Compound; Space group; Method; Theoretical minimum vertical gap between the valence and conduction bands [eV]; observed
LiAlSe2; I-42d; hybrid DFT (HSE06); 3.97; LiAlSe2 (Pna21): band gap 3.6 eV (powder, optical band gap)
LiPbSCl; P4/mmm; hybrid DFT (HSE06); 1.17; -
Ga2Se4Zn; P-42c, #112; hybrid DFT (HSE06); 2.30; Ga2Se4Zn (defective stannite, I-42m): band gap 2.32 eV (single crystal, 298 K, optical absorption)
CuN3; I41/amd, #141; hybrid DFT (HSE06); 2.35; CuN3 (I41/a): band gap 4.17 eV
Li2B2O5; P21212; hybrid DFT (HSE06); 5.41; -
Cl4Cs2H2Si; I4/mmm, #139; hybrid DFT (HSE06); 5.68; -
HfTiCl4; P1; hybrid DFT (HSE06); 1.21; -
KZn4P3; R-3m; hybrid DFT (HSE06); 1.44; -
K2TlCl3; Cmmm; DFT (r2SCAN); 2.93; -
Bi2Po2Te; P-3m1; hybrid DFT (HSE06); 0.54; -
ordered GeBr1.5Cl0.5; P21, #4; hybrid DFT (HSE06); 2.61; -
Hf3O8Th; P-42m, #111; hybrid DFT (HSE06); 5.74; -